Relaxed structures from a DFT study of Ag on Ce's site in CeO2 (Fm-3m)

They can include metastable forms and reference structures, such as a clean host or a free molecule. Learned potentials proposed many of the starting structures, and made any amorphous part.

A periodic cell (AgCe38O78, charge -2, atomic moments summing to 0.9 μB), relaxed in r2SCAN with forces of up to 0.14 eV/Å left:
117
Lattice="-8.1565 5.4377 8.1565 -8.1565 -8.1565 5.4377 8.1565 5.4377 8.1565" pbc="T T T"
Ag -0.001 0 0.001
O -1.437 -1.478 1.433
Ce -2.687 -0.027 2.684
O -1.362 1.354 4.047
O -4.073 -4.078 4.071
O -4.072 -1.364 4.074
O -1.351 -1.358 4.098
O 1.351 1.346 4.116
O -4.08 1.361 4.08
Ce -5.445 -5.443 5.439
Ce -2.718 -2.718 5.431
Ce -5.435 0.021 5.433
Ce 0.001 -0.007 5.441
Ce -2.73 2.717 5.426
Ce 2.717 2.717 5.439
O -4.074 -4.072 6.804
O -6.802 -4.038 6.792
O -4.08 -1.357 6.793
O -1.365 -1.36 6.788
O -6.791 -1.333 6.797
O -6.795 1.396 6.795
O -4.076 1.359 6.794
O -1.361 1.362 6.786
O 1.359 1.36 6.818
O -4.113 4.076 6.794
O -1.378 4.07 6.795
O 1.331 4.073 6.795
O 4.022 4.08 6.803
O -6.673 -6.708 6.891
O -6.869 4.148 6.866
Ce -8.13 -5.47 8.127
Ce -5.436 -2.722 8.155
Ce -8.158 -0.009 8.155
Ce -2.723 0.003 8.153
Ce -5.465 2.749 8.182
Ce -0.004 2.717 8.163
Ce -2.711 5.435 8.155
Ce 2.713 5.438 8.157
O -9.515 -4.091 9.518
O -6.789 -4.09 9.512
O -4.078 -4.082 9.513
O -9.519 -1.388 9.514
O -6.799 -1.384 9.516
O -1.357 -1.36 9.467
O -4.085 -1.348 9.51
O -9.511 1.305 9.507
O -6.806 1.318 9.508
O -4.086 1.366 9.521
O -1.371 1.365 9.508
O 1.363 1.364 9.518
O -4.04 4.087 9.509
O -1.344 4.081 9.52
O 1.35 4.08 9.518
O 4.051 4.084 9.507
O -6.703 3.986 9.635
Ce -8.164 -2.735 10.868
Ce -2.711 -2.719 10.881
Ce -10.873 -0.009 10.871
Ce -5.439 -0.003 10.876
Ce -0.001 -0.008 10.885
Ce -8.153 2.724 10.864
Ce -2.716 2.72 10.872
Ce 2.717 2.725 10.879
Ce -5.444 5.436 10.868
Ce 0.009 5.451 10.882
O -1.45 -1.271 12.116
O -12.205 -1.368 12.243
O -9.504 -1.363 12.232
O -6.811 -1.364 12.229
O -4.114 -1.37 12.24
O -9.518 1.352 12.231
O -6.784 1.351 12.241
O -4.069 1.351 12.229
O -1.349 1.398 12.241
O 1.356 1.412 12.243
O -4.07 4.065 12.24
O -1.356 4.1 12.233
O 1.364 4.105 12.235
O -4.077 6.799 12.237
O -1.366 6.808 12.237
O 1.361 6.808 12.231
O -6.799 4.077 12.283
Ce -8.151 0 13.587
Ce -2.69 -0.032 13.568
Ce -5.433 2.713 13.597
Ce 0.004 2.726 13.594
Ce -2.718 5.439 13.594
Ce -0.025 8.187 13.622
O -12.178 -1.363 14.947
O -1.287 -1.431 14.884
O -9.513 1.356 14.932
O -4.08 6.788 14.945
O -1.483 9.423 14.856
O -9.486 -1.356 14.954
O -6.776 -1.353 14.954
O -4.042 -1.36 14.955
O -1.36 1.321 14.954
O -6.793 1.354 14.963
O -4.079 1.358 14.955
O -1.364 4.049 14.953
O -6.79 4.077 14.961
O -4.074 4.074 14.957
O -1.352 6.754 14.958
Ce -10.871 0.001 16.31
Ce -5.424 0 16.323
Ce -8.156 2.724 16.308
Ce -2.72 2.695 16.317
Ce -5.437 5.434 16.32
Ce -2.71 8.16 16.309
O -9.505 1.371 17.633
O -6.792 1.363 17.703
O -4.074 1.356 17.669
O -6.804 4.074 17.651
O -4.083 4.08 17.675
O -4.082 6.794 17.678
Ce -5.468 2.745 19.066
O -6.716 4.196 20.315

A periodic cell (AgCe38O78, atomic moments summing to 0.8 μB), relaxed in r2SCAN:
117
Lattice="-8.1565 5.4377 8.1565 -8.1565 -8.1565 5.4377 8.1565 5.4377 8.1565" pbc="T T T"
O -1.357 -1.378 1.388
Ce -2.76 0.004 2.784
O -4.076 -4.073 4.068
O -1.38 -1.359 4.077
O -4.088 -1.348 4.092
O -4.102 1.368 4.097
O -1.391 1.363 4.074
O 1.336 1.352 4.126
Ce -5.464 -5.47 5.443
Ce -2.72 -2.731 5.438
Ce -0.012 0 5.433
Ce -2.723 2.732 5.443
Ce 2.712 2.71 5.432
Ce -5.447 0.009 5.459
O -4.085 -4.089 6.798
O -6.818 -4.018 6.79
O -4.08 -1.365 6.797
O -1.362 -1.366 6.803
O -6.803 -1.323 6.801
O -6.807 1.393 6.785
O -4.074 1.351 6.815
O -1.361 1.361 6.793
O 1.355 1.358 6.815
O -6.759 4.059 6.782
O -4.097 4.075 6.784
O -1.357 4.076 6.796
O 1.369 4.077 6.796
O 4.097 4.067 6.793
O -6.681 -6.673 6.914
Ce -5.448 -2.719 8.138
Ce -8.103 -5.441 8.152
Ce -8.164 -0.002 8.156
Ce -2.712 0.005 8.151
Ce -5.424 2.719 8.222
Ce 0.007 2.714 8.158
Ce 2.732 5.436 8.161
O -9.502 -4.069 9.52
O -6.781 -4.09 9.512
O -4.079 -4.072 9.509
O -9.514 -1.351 9.515
O -6.8 -1.38 9.513
O -4.085 -1.367 9.509
O -1.374 -1.371 9.519
O -6.801 1.304 9.526
O -4.067 1.345 9.541
O -9.52 1.369 9.506
O -1.344 1.355 9.509
O 1.376 1.354 9.526
O -4.023 4.072 9.509
O -1.329 4.073 9.515
O 1.375 4.077 9.514
O 4.086 4.076 9.523
O -6.683 3.96 9.574
Ce -2.757 -2.721 10.814
Ce -5.467 5.446 10.828
Ce -8.149 -2.722 10.872
Ce -10.859 0.006 10.886
Ce -5.44 -0.015 10.881
Ce 0.048 -0.004 10.878
Ce -8.108 2.723 10.867
Ce -2.707 2.718 10.872
Ce 2.715 2.721 10.886
Ce 0.01 5.432 10.866
O -12.173 -1.362 12.23
O -9.482 -1.356 12.231
O -6.778 -1.363 12.238
O -4.062 -1.362 12.23
O -1.348 -1.339 12.214
O -9.503 1.359 12.234
O -6.785 1.359 12.243
O -4.085 1.363 12.244
O -1.373 1.352 12.234
O 1.344 1.397 12.236
O -6.818 4.08 12.235
O -4.084 4.074 12.232
O -1.363 4.075 12.23
O 1.359 4.093 12.237
O -4.089 6.805 12.225
O -1.366 6.785 12.225
O 1.346 6.799 12.228
Ce -10.856 -2.72 13.59
Ag -1.023 -2.713 13.6
Ce -8.149 -0.002 13.594
Ce -2.759 0.064 13.596
Ce -5.448 2.736 13.588
Ce -0.005 2.726 13.592
Ce -2.735 5.427 13.575
Ce -0.016 8.122 13.564
O -12.185 -1.381 14.931
O -6.779 -1.36 14.949
O -9.521 1.356 14.948
O -4.091 1.371 14.947
O -6.805 4.078 14.933
O -1.366 4.078 14.95
O -4.091 6.787 14.948
O -1.384 6.793 14.94
O -1.329 9.491 14.935
O -9.49 -1.36 14.951
O -4.068 -1.348 14.969
O -1.354 -1.337 14.977
O -6.805 1.362 14.979
O -1.383 1.356 14.955
O -4.084 4.078 14.95
Ce -10.886 -0.017 16.296
Ce -5.442 0.013 16.321
Ce -8.163 2.714 16.311
Ce -2.714 2.721 16.319
Ce -5.448 5.428 16.301
Ce -2.759 8.095 16.317
O -6.808 4.072 17.615
O -9.53 1.346 17.667
O -6.795 1.34 17.719
O -4.068 1.373 17.659
O -4.076 4.096 17.672
O -4.077 6.799 17.66
Ce -5.423 2.787 19.033
O -6.677 4.171 20.271

A periodic cell (AgCe38O78, charge +2, atomic moments summing to 0.9 μB), relaxed in r2SCAN:
117
Lattice="-8.1565 5.4377 8.1565 -8.1565 -8.1565 5.4377 8.1565 5.4377 8.1565" pbc="T T T"
O -1.37 -1.361 1.334
Ce -2.698 0.037 2.706
O 1.372 1.362 3.827
O -1.318 -1.329 4.038
O -3.996 -4.007 4.082
O -4.052 -1.326 4.071
O -4.058 1.372 4.07
O -1.346 1.383 4.148
O -6.82 -6.815 4.651
Ce -2.641 -2.65 5.429
Ce -5.409 -0.009 5.432
Ce 0.018 0.011 5.434
Ce 2.727 2.726 5.416
Ce -5.219 -5.228 5.453
Ce -2.715 2.714 5.46
O -7.155 -7.185 5.893
O 1.371 1.361 6.694
O -6.794 4.083 6.74
O -6.74 -4.213 6.805
O -3.99 -3.997 6.812
O -6.781 -1.416 6.796
O -4.061 -1.323 6.795
O -1.331 -1.339 6.762
O -6.785 1.343 6.79
O -4.077 1.385 6.799
O -1.351 1.371 6.824
O -4.078 4.099 6.811
O -1.364 4.099 6.803
O 1.359 4.081 6.794
O 4.065 4.063 6.77
Ce -2.73 0.023 8.138
Ce 0.005 2.74 8.133
Ce -8.249 -5.368 8.209
Ce -5.44 -2.696 8.177
Ce -8.149 0.003 8.156
Ce -5.451 2.74 8.185
O -9.53 -4.061 9.519
O -6.818 -4.054 9.534
O -4.088 -4.074 9.502
O -9.505 -1.347 9.52
O -6.787 -1.348 9.516
O -4.082 -1.348 9.512
O -1.368 -1.338 9.461
O -9.532 1.36 9.526
O -6.811 1.361 9.505
O -4.09 1.383 9.521
O -1.372 1.371 9.528
O 1.331 1.359 9.455
O -4.007 4.104 9.524
O -1.332 4.089 9.508
O 1.37 4.077 9.512
O 4.075 4.052 9.509
O -6.657 4.033 9.668
Ce -2.751 -2.676 10.849
Ce -0.076 0.052 10.828
Ce -8.15 -2.697 10.889
Ce -10.844 0.002 10.866
Ce -5.431 0.019 10.886
Ce -8.11 2.733 10.877
Ce -2.703 2.719 10.882
Ce 2.723 2.741 10.856
Ce -5.359 5.344 10.945
Ce 0.006 5.424 10.863
O -4.075 -1.369 12.223
O -1.357 -1.351 12.155
O -12.298 -1.309 12.222
O -9.541 -1.345 12.242
O -6.804 -1.349 12.234
O 1.421 1.285 12.197
O -9.466 1.379 12.245
O -6.761 1.369 12.23
O -1.323 1.36 12.234
O 1.378 4.039 12.23
O -4.049 4.057 12.245
O -1.335 4.071 12.238
O -1.324 6.796 12.23
O 1.385 6.766 12.228
O -4.044 1.348 12.25
O -4.04 6.781 12.273
O -6.758 4.081 12.352
Ce -10.875 -2.706 13.602
Ce -5.436 -2.725 13.579
Ce -8.149 0.014 13.599
Ce -2.685 -0.022 13.603
Ce -5.413 2.692 13.631
Ce 0.02 2.713 13.589
Ce -2.687 5.437 13.618
Ce 0.054 8.104 13.563
O -6.815 -1.364 14.947
O -4.085 -1.383 14.932
O -6.775 1.356 14.944
O -1.33 1.426 14.948
O -1.444 9.415 14.925
O -9.571 -1.35 14.959
O -12.364 -1.304 14.98
O -4.05 1.34 14.97
O -9.473 1.372 14.981
O -4.066 4.076 14.957
O -1.337 4.091 14.951
O -4.087 6.784 14.987
O -1.355 6.785 14.951
O -1.398 -1.225 15.076
O -6.786 4.074 15.087
Ag -0.33 10.483 16.061
Ce -10.847 0.007 16.346
Ce -5.424 -0.023 16.292
Ce -8.152 2.706 16.337
Ce -2.713 2.741 16.305
Ce -5.436 5.429 16.329
Ce -2.771 8.102 16.342
O -6.773 1.333 17.635
O -9.513 1.359 17.701
O -4.076 1.355 17.688
O -4.069 4.054 17.658
O -4.103 6.767 17.697
O -6.798 4.067 17.92
Ce -5.374 2.639 18.992

A periodic cell (AgCe38O78, charge +5, atomic moments summing to 1.7 μB), relaxed in r2SCAN with forces of up to 0.11 eV/Å left:
117
Lattice="-8.1565 5.4377 8.1565 -8.1565 -8.1565 5.4377 8.1565 5.4377 8.1565" pbc="T T T"
Ag 0.105 -0.091 0.972
O -1.379 -1.392 1.307
Ce -2.832 -0.089 2.797
O -1.36 1.354 3.757
O -4.092 -4.102 4.06
O -4.099 -1.381 4.08
O -1.394 -1.384 4.089
O -4.091 1.331 4.093
O 1.388 1.398 4.081
Ce -5.437 -5.457 5.366
Ce -5.445 -0.031 5.441
Ce 0 -0.005 5.398
Ce -2.74 2.724 5.39
Ce 2.738 2.709 5.44
Ce -2.728 -2.758 5.463
O -1.359 1.354 6.642
O -6.767 -6.787 6.782
O -6.807 -4.073 6.784
O -4.085 -4.101 6.773
O -6.812 -1.351 6.777
O -4.077 -1.369 6.776
O -4.05 1.347 6.81
O -6.767 1.388 6.765
O 1.354 1.359 6.77
O -4.26 4.044 6.763
O -1.404 4.064 6.772
O 1.444 4.083 6.782
O 4.319 4.082 6.788
O -1.357 -1.375 6.855
Ce -5.453 -2.709 8.102
Ce -8.153 -0.004 8.147
Ce -2.688 -0.002 8.12
Ce 0.009 2.723 8.098
Ce -2.719 5.42 8.137
Ce -8.079 -5.314 8.228
Ce -5.357 2.628 8.179
O -1.318 1.354 9.421
O -9.484 -4.067 9.524
O -6.789 -4.055 9.511
O -4.104 -4.064 9.486
O -9.515 -1.36 9.5
O -4.088 -1.379 9.467
O -6.809 -1.344 9.494
O -9.513 1.336 9.535
O -4.06 1.328 9.494
O -6.785 1.351 9.511
O 1.38 1.355 9.491
O -4.056 4.037 9.504
O -1.348 4.057 9.48
O 1.371 4.068 9.473
O 4.065 4.055 9.524
O -6.731 4.013 9.607
O -1.368 -1.376 9.678
Ce -2.839 -2.719 10.718
Ce -5.471 -0.008 10.848
Ce 0.102 0.051 10.801
Ce -2.695 2.718 10.828
Ce 0.017 5.374 10.81
Ce -8.15 -2.693 10.883
Ce -10.863 -0.023 10.888
Ce -8.176 2.637 10.946
Ce 2.702 2.707 10.87
Ce -5.355 5.45 10.927
O -12.19 -1.388 12.221
O -9.488 -1.376 12.224
O -6.757 -1.369 12.225
O -4.029 -1.316 12.182
O -1.405 1.27 12.178
O -6.834 1.35 12.239
O -4.154 1.433 12.202
O 1.335 1.392 12.217
O -1.361 4.008 12.211
O -6.817 4.093 12.24
O -4.071 4.113 12.227
O 1.349 4.058 12.218
O -1.351 6.71 12.173
O 1.372 6.744 12.168
O -4.054 6.811 12.248
O -9.527 1.336 12.265
O -1.294 -1.477 12.601
Ce 0.016 7.981 13.414
Ce -5.398 -2.714 13.583
Ce -8.147 -0.03 13.609
Ce -2.921 0.221 13.552
Ce -0.012 2.708 13.565
Ce -5.503 2.773 13.596
Ce -2.716 5.411 13.585
O -1.217 -1.476 13.926
O -9.496 -1.385 14.921
O -6.714 -1.375 14.918
O -4.144 1.419 14.936
O -6.822 4.083 14.918
O -4.08 4.094 14.941
O -1.361 4.078 14.941
O -1.371 6.897 14.931
O -12.22 -1.388 14.952
O -3.934 -1.334 14.951
O -9.523 1.341 14.997
O -1.403 1.263 14.95
O -6.824 1.355 14.98
O -4.089 6.795 14.961
O 0.981 9.551 14.97
O -0.336 9.737 15.07
Ce -10.88 -0.029 16.271
Ce -5.431 0.003 16.301
Ce -8.157 2.696 16.318
Ce -2.71 2.736 16.319
Ce -5.441 5.432 16.265
Ce -2.772 8.045 16.37
O -4.05 1.362 17.642
O -6.8 4.071 17.579
O -6.78 1.323 17.7
O -4.082 4.076 17.66
O -4.066 6.786 17.66
O -9.559 1.307 17.761
Ce -5.412 2.806 18.968
O -6.702 4.184 20.214

A periodic cell (AgCe38O78, charge +4, atomic moments summing to 0.9 μB), relaxed in r2SCAN with forces of up to 0.10 eV/Å left:
117
Lattice="-8.1565 5.4377 8.1565 -8.1565 -8.1565 5.4377 8.1565 5.4377 8.1565" pbc="T T T"
Ag 0.08 -0.042 0.902
O -1.402 -1.373 1.278
Ce -2.825 -0.085 2.766
O -1.363 1.357 3.756
O -4.092 -4.102 4.06
O -4.096 -1.383 4.074
O -1.39 -1.38 4.068
O -4.087 1.329 4.09
O 1.381 1.393 4.08
Ce -5.429 -5.459 5.373
Ce -5.439 -0.034 5.437
Ce 0 -0.009 5.395
Ce -2.738 2.721 5.389
Ce 2.738 2.712 5.436
Ce -2.726 -2.753 5.457
O -1.358 1.35 6.647
O -6.761 -6.777 6.789
O -6.801 -4.066 6.79
O -4.079 -4.097 6.778
O -6.808 -1.35 6.78
O -4.075 -1.371 6.777
O -1.357 -1.375 6.828
O -4.052 1.345 6.806
O -6.768 1.375 6.761
O 1.349 1.355 6.775
O -4.237 4.042 6.76
O -1.398 4.059 6.776
O 1.439 4.077 6.782
O 4.31 4.082 6.794
Ce -5.445 -2.71 8.115
Ce -8.152 0 8.144
Ce -2.689 -0.005 8.125
Ce 0.002 2.704 8.113
Ce -2.716 5.419 8.137
Ce -8.083 -5.319 8.205
Ce -5.359 2.634 8.18
O -1.337 1.348 9.435
O -9.486 -4.071 9.526
O -6.791 -4.059 9.51
O -4.101 -4.061 9.494
O -9.514 -1.36 9.497
O -4.087 -1.367 9.48
O -6.81 -1.343 9.495
O -9.516 1.343 9.532
O -4.07 1.336 9.491
O 1.366 1.337 9.507
O -6.792 1.363 9.501
O -4.069 4.041 9.503
O 4.043 4.047 9.524
O -1.354 4.054 9.485
O 1.354 4.058 9.477
O -1.373 -1.378 9.623
O -6.762 4.04 9.587
Ce -2.818 -2.689 10.765
Ce -5.479 -0.003 10.849
Ce -2.698 2.715 10.836
Ce 0.008 5.375 10.813
Ce -8.155 -2.701 10.881
Ce -10.859 -0.023 10.886
Ce 0.071 -0.001 10.864
Ce -8.174 2.659 10.926
Ce 2.686 2.693 10.872
Ce -5.37 5.447 10.914
O -12.165 -1.39 12.222
O -9.488 -1.375 12.222
O -6.786 -1.369 12.224
O -4.096 -1.322 12.188
O -1.401 1.314 12.191
O -6.833 1.355 12.229
O -4.14 1.415 12.197
O 1.329 1.379 12.235
O -1.365 4.029 12.215
O -6.814 4.09 12.235
O -4.074 4.109 12.226
O 1.348 4.052 12.219
O -1.354 6.72 12.173
O 1.373 6.737 12.166
O -4.06 6.811 12.248
O -9.527 1.343 12.261
O -1.323 -1.477 12.399
Ce 0.023 7.982 13.412
Ce -2.879 0.164 13.532
Ce -5.416 -2.715 13.582
Ce -8.153 -0.026 13.603
Ce -0.015 2.711 13.569
Ce -5.489 2.757 13.592
Ce -2.722 5.418 13.585
O -1.184 -1.408 13.822
O -9.5 -1.384 14.921
O -6.73 -1.377 14.917
O -4.129 1.398 14.923
O -6.819 4.079 14.917
O -4.082 4.087 14.939
O -1.362 4.093 14.94
O -1.373 6.912 14.929
O 1.074 9.521 14.932
O -12.219 -1.387 14.955
O -3.96 -1.343 14.954
O -9.523 1.341 15.003
O -1.4 1.289 14.962
O -6.818 1.352 14.966
O -4.097 6.791 14.962
O -0.234 9.754 15.079
Ce -10.883 -0.02 16.283
Ce -5.425 0 16.291
Ce -8.16 2.699 16.317
Ce -2.71 2.728 16.306
Ce -5.455 5.428 16.274
Ce -2.781 8.05 16.373
O -4.046 1.359 17.636
O -6.807 4.054 17.589
O -6.779 1.316 17.679
O -4.081 4.078 17.658
O -4.075 6.78 17.663
O -9.553 1.309 17.784
Ce -5.4 2.803 18.966
O -6.641 4.18 20.216

A periodic cell (AgCe19O40, charge +1), relaxed in r2SCAN:
60
Lattice="-2.7188 5.4377 8.1565 8.1565 5.4377 2.7188 -8.1565 5.4377 -2.7188" pbc="T T T"
O -6.877 6.718 -1.582
O -4.161 4.064 -1.342
O -4.138 6.793 -1.325
Ag 0 0.001 0
Ce -2.704 2.691 0.011
Ce -5.455 5.426 -0.018
Ce 0.001 5.439 0
Ce -2.746 8.127 0.068
O -1.347 6.664 1.327
O -6.789 6.803 1.283
O 1.4 6.829 1.349
O -4.168 9.518 1.343
O 1.137 9.594 1.261
O -1.356 3.956 1.383
O -4.057 4.07 1.377
O 1.384 4.051 1.374
O -4.085 6.782 1.407
O -1.588 9.268 1.583
Ce 0.006 2.703 2.71
Ce -2.728 5.413 2.738
Ce 2.726 5.425 2.715
Ce -0.05 8.139 2.714
Ce -5.46 8.162 2.728
Ce -2.732 10.814 2.742
O 6.884 6.558 4.001
O -1.387 6.787 3.997
O 1.388 9.51 4.006
O -1.355 12.246 4.037
O -1.362 4.067 4.121
O 1.336 4.077 4.069
O 1.378 6.796 4.078
O 4.128 6.799 4.08
O -6.846 9.515 4.078
O -4.093 9.518 4.08
O -4.052 12.238 4.089
O -4.105 6.804 4.152
O -1.329 9.528 4.16
O -9.602 9.758 4.159
Ce 0.015 5.5 5.416
Ce -2.666 8.176 5.442
Ce 2.743 8.152 5.431
Ce -5.441 10.889 5.442
Ce 0.011 10.904 5.421
Ce -2.723 13.612 5.45
O -1.127 7.05 6.572
O 1.452 6.797 6.816
O -4.116 9.485 6.809
O 1.368 9.532 6.75
O -1.37 9.651 6.831
O 1.34 12.244 6.782
O -4.102 12.264 6.785
O -1.362 12.359 6.775
O -3.853 6.72 6.896
O 4.071 9.512 6.876
Ce 0.029 8.189 8.091
Ce -0.014 13.623 8.146
Ce 2.738 10.888 8.177
O 1.422 9.521 9.483
O 1.444 12.25 9.5
O 4.16 9.596 9.74

A periodic cell (AgCe19O40, charge +5, net moment 2 μB), relaxed in HSE06 with forces of up to 0.19 eV/Å left:
60
Lattice="-2.7188 5.4377 8.1565 8.1565 5.4377 2.7188 -8.1565 5.4377 -2.7188" pbc="T T T"
O -6.825 6.811 -1.358
O -4.145 4.133 -1.325
O -4.132 6.812 -1.284
Ce -2.907 2.965 0.005
Ce -5.449 5.51 0.099
Ce -2.786 8.029 0.065
O -1.24 1.232 0.317
Ag 0.074 10.78 0.965
O -1.363 6.702 1.347
O 1.386 6.798 1.302
O -1.371 9.449 1.292
O -1.356 3.967 1.403
O -4.12 4.142 1.408
O 1.48 4.094 1.373
O -6.801 6.869 1.382
O -4.108 9.491 1.363
O -4.075 6.811 1.472
O 1.392 9.486 1.463
Ce 2.806 5.452 2.689
Ce 0.003 8.074 2.726
Ce -2.879 10.754 2.745
Ce 0.11 2.906 2.806
Ce -2.697 5.43 2.792
Ce -5.481 8.169 2.76
O -1.389 12.221 3.728
O -1.337 6.801 4.011
O -4.098 12.142 4.04
O -1.317 4.095 4.132
O 1.399 4.153 4.088
O 1.397 6.828 4.064
O 4.186 6.82 4.05
O -6.998 9.491 4.1
O -4.159 9.493 4.065
O -1.421 9.488 4.066
O 1.321 9.547 4.1
O -4.072 6.761 4.287
Ce -2.694 13.409 5.214
Ce 0.049 5.563 5.415
Ce -2.623 8.21 5.412
Ce 2.697 8.155 5.433
Ce -0.021 10.86 5.368
Ce -5.492 10.897 5.462
O -1.228 6.962 6.628
O -1.347 12.271 6.648
O 1.404 6.8 6.818
O -4.136 9.529 6.803
O 1.307 9.517 6.76
O -1.403 9.586 6.792
O 1.347 12.197 6.776
O -4.12 12.328 6.759
O -1.741 14.966 6.768
O 4.04 9.442 6.857
O -4.052 6.696 7.19
Ce 2.592 10.843 7.992
Ce -0.027 8.14 8.093
Ce -2.719 10.881 8.121
Ce 0.033 13.511 8.162
O 1.387 12.294 9.45
O 1.641 9.547 9.516
O 5.132 9.717 9.575

A periodic cell (AgCe19O40, charge +4, net moment 1 μB), relaxed in HSE06 with forces of up to 0.20 eV/Å left:
60
Lattice="-2.7188 5.4377 8.1565 8.1565 5.4377 2.7188 -8.1565 5.4377 -2.7188" pbc="T T T"
O -6.816 6.832 -1.351
O -4.14 4.102 -1.33
O -4.127 6.798 -1.29
Ce -2.858 2.89 -0.01
Ce -5.451 5.483 0.086
Ce -2.792 8.037 0.077
O -1.231 1.294 0.221
Ag 0.043 10.846 0.895
O 1.351 6.821 1.307
O -1.4 9.477 1.29
O -1.347 3.992 1.412
O -4.109 4.112 1.407
O 1.484 4.111 1.378
O -1.378 6.722 1.357
O -4.085 6.792 1.449
O -6.806 6.851 1.393
O -4.126 9.478 1.375
O 1.35 9.521 1.45
Ce 2.783 5.458 2.709
Ce -0.021 8.104 2.733
Ce -2.865 10.735 2.744
Ce 0.107 2.887 2.783
Ce -2.704 5.417 2.783
Ce -5.484 8.15 2.768
O -1.386 12.216 3.724
O -1.352 6.787 4.021
O -9.832 9.499 4.031
O -4.084 12.132 4.05
O -1.319 4.079 4.122
O 1.387 4.144 4.085
O 1.387 6.831 4.065
O 4.164 6.804 4.073
O -6.99 9.5 4.099
O -4.168 9.48 4.081
O -1.415 9.481 4.085
O 1.329 9.537 4.104
O -4.085 6.76 4.229
Ce -2.688 13.401 5.21
Ce 0.054 5.562 5.407
Ce 2.71 8.161 5.444
Ce -0.01 10.845 5.393
Ce -2.657 8.159 5.481
Ce -5.486 10.893 5.467
O -1.183 6.949 6.637
O -1.35 12.25 6.654
O 1.428 6.804 6.816
O 1.315 9.526 6.775
O -4.131 9.577 6.816
O -1.404 9.566 6.813
O 1.351 12.212 6.816
O -4.116 12.359 6.77
O 4.047 9.441 6.887
O -2.952 15.162 6.875
O -4.074 6.731 6.97
Ce -0.008 8.147 8.099
Ce -2.723 10.887 8.133
Ce 2.625 10.885 8.063
Ce 0.021 13.529 8.179
O 1.638 9.542 9.526
O 1.321 12.28 9.478

A periodic cell (AgCe19O40, charge +3, net moment 2 μB), relaxed in HSE06 with forces of up to 0.22 eV/Å left:
60
Lattice="-2.7188 5.4377 8.1565 8.1565 5.4377 2.7188 -8.1565 5.4377 -2.7188" pbc="T T T"
O -4.102 4.114 -1.346
O -4.109 6.786 -1.308
O -6.754 6.923 -1.238
Ce -2.85 2.887 -0.018
O -1.216 1.371 0.071
Ce -5.467 5.479 0.069
Ce -2.792 8.04 0.096
Ag 0.076 10.85 0.823
O 1.327 6.798 1.312
O 4.012 6.837 1.34
O -1.349 3.973 1.421
O -4.115 4.11 1.409
O 1.483 4.139 1.375
O -1.387 6.694 1.353
O -6.817 6.844 1.441
O -4.092 6.792 1.431
O -1.482 9.411 1.387
O -4.16 9.478 1.375
O 1.435 9.429 1.455
Ce 2.777 5.461 2.714
Ce -0.014 8.124 2.712
Ce -2.851 10.715 2.737
Ce 0.121 2.872 2.785
Ce -2.703 5.415 2.782
Ce -5.49 8.144 2.775
O -1.388 12.216 3.73
O -1.345 6.796 4.029
O -1.329 4.086 4.135
O 1.375 4.144 4.089
O 1.399 6.83 4.07
O 4.185 6.798 4.078
O -6.999 9.507 4.098
O -4.161 9.465 4.085
O -1.411 9.493 4.116
O 1.322 9.539 4.102
O -4.086 12.126 4.051
O -4.084 6.747 4.177
Ce -2.692 13.394 5.21
Ce 0.052 5.563 5.415
Ce 2.712 8.157 5.441
Ce -0.009 10.841 5.404
Ce -2.651 8.16 5.479
Ce -5.48 10.901 5.468
O -1.193 6.925 6.664
O -1.352 12.244 6.654
O -4.118 6.785 6.825
O 1.427 6.812 6.814
O 1.32 9.528 6.775
O -4.107 9.607 6.817
O -1.393 9.551 6.825
O 1.354 12.214 6.84
O -4.108 12.382 6.765
O -1.699 14.93 6.75
O 4.045 9.432 6.884
O -2.975 15.175 6.866
Ce -0.013 8.143 8.131
Ce -2.72 10.881 8.14
Ce 2.623 10.886 8.056
Ce 0.005 13.542 8.212
O 1.639 9.541 9.526

A periodic cell (AgCe19O40, charge +2, net moment 1 μB), relaxed in HSE06 with forces of up to 0.18 eV/Å left:
60
Lattice="-2.7188 5.4377 8.1565 8.1565 5.4377 2.7188 -8.1565 5.4377 -2.7188" pbc="T T T"
O -4.047 4.077 -1.338
O -4.226 6.816 -1.321
Ce -2.653 2.701 -0.003
Ce 0.009 5.462 0.02
Ce -2.785 8.122 0.03
Ag 0.003 9.75 0.032
Ce -5.345 5.344 0.097
O -6.798 6.779 1.073
O 1.393 3.971 1.381
O -4.065 4.069 1.4
O -1.345 4.161 1.358
O -4.069 6.762 1.367
O 1.356 6.758 1.388
O -4.091 9.485 1.36
O -1.391 9.498 1.384
O 1.385 9.51 1.433
O -1.364 6.828 1.473
Ce -0.11 2.783 2.747
Ce 2.729 5.448 2.718
Ce -5.429 8.18 2.686
Ce -2.705 10.947 2.691
Ce -2.702 5.461 2.764
Ce -0.005 8.107 2.831
O -4.056 6.846 4.013
O -1.374 9.543 4.049
O -1.343 4.076 4.078
O 1.342 4.094 4.124
O 1.367 6.77 4.093
O 4.06 6.776 4.055
O -9.486 9.516 4.075
O -6.795 9.536 4.092
O 1.371 9.48 4.135
O -4.11 9.554 4.083
O -4.086 12.261 4.087
O 6.709 6.968 4.241
O -1.371 12.247 4.161
O -1.322 6.816 4.301
Ce 0.081 5.397 5.423
Ce -2.832 8.275 5.395
Ce -0.016 10.882 5.417
Ce -2.74 13.56 5.42
Ce 2.74 8.159 5.458
Ce -5.471 10.894 5.46
O -4.192 6.998 6.637
O 1.363 12.286 6.701
O 1.325 6.837 6.797
O -1.31 9.543 6.766
O 4.115 9.539 6.825
O -4.048 9.619 6.797
O 1.418 9.588 6.815
O -1.369 12.245 6.837
O -4.148 12.268 6.839
O -1.412 6.848 7.161
Ce 0.153 8.361 8.145
Ce 2.793 10.978 8.157
Ce 0.058 13.549 8.163
O -1.587 6.631 8.424
O 4.08 9.523 9.515
O 1.422 9.56 9.524
O 1.328 12.236 9.474
